Calculated properties

compound & symmetry & system & method & remark & result & observed \\
\hline
Ta2WOs & Fm-3m & - & LDA & - & D(E) averaged from about 0.2 eV below to about 0.2 eV above E$_F$ 0.269 states/eV per atom; Fermi-surface average of v$_F$ 5.243 10⁵ m/s & - \\
bct indium metal & - & - & r²SCAN & - & D(E) averaged from about 0.2 eV below to about 0.2 eV above E$_F$ 0.425 states/eV per atom; Fermi-surface average of v$_F$ 15.76 10⁵ m/s & - \\
Sn$_2$Ni$_2$CuAg$_3$ & P-4m2 & [100] axis strained uniaxially by +1.6% & PBE & - & D(E) averaged from about 0.2 eV below to about 0.2 eV above E$_F$ 0.453 states/eV per atom; energy relative to the unstrained structure 0.723 meV atom⁻¹; uniaxial stress (tension positive) 0.742 GPa & - \\
β-manganese(IV) oxide & P4$_2$/mnm & -1.5% (001) biaxial strain & LDA & - & D(E) averaged from about 0.2 eV below to about 0.2 eV above E$_F$ 0.245 states/eV per atom; maximum site-projected spin moment 2.574 μ_B & unstrained MnO2 (P42/mnm): ordered moment = 2.34 μB (for Mn) \\
ordered Ta$_{0.5}$Nb$_{0.5}$C & P4/mmm & - & r²SCAN & - & D(E) averaged from about 0.2 eV below to about 0.2 eV above E$_F$ 0.321 states/eV per atom; Fermi-surface average of v$_F$ 8.946 10⁵ m/s & - \\
CeOTe & P3m1 & -1.6% (11-20) biaxial strain & LDA & doubtful & D(E) averaged from about 0.2 eV below to about 0.2 eV above E$_F$ 0.743 states/eV per atom; spin polarization around the Fermi energy 16.70 % & - \\
CuZn2GaSe4 & R3m & +2% biaxial strain in the (0001) plane & LDA & - & D(E) averaged from about 0.2 eV below to about 0.2 eV above E$_F$ 0.245 states/eV per atom; energy relative to the unstrained structure 7.054 meV atom⁻¹; average in-plane normal stress (+ tensile, − compressive) 2.522 GPa & - \\
AlGaCu$_3$Ce & P2/m & +1.2% (010) biaxial strain & LDA & doubtful & D(E) averaged from about 0.2 eV below to about 0.2 eV above E$_F$ 1.060 states/eV per atom & - \\